Simulation summary

We ran HSE06 on In4GaN5 (space group P21) and found that its calculated band gap is 0.94 eV. In experiments on Ga0.2In0.8N (alloy, P63mc), the band gap is 0.98 eV (film, 10 K, photoluminescence).

We ran r2SCAN+rVV10 on Pnma CaTiO3(100) on R3c BiAlO3(11-20) and found that its shortest interatomic distance across the interface is 1.86 angstrom.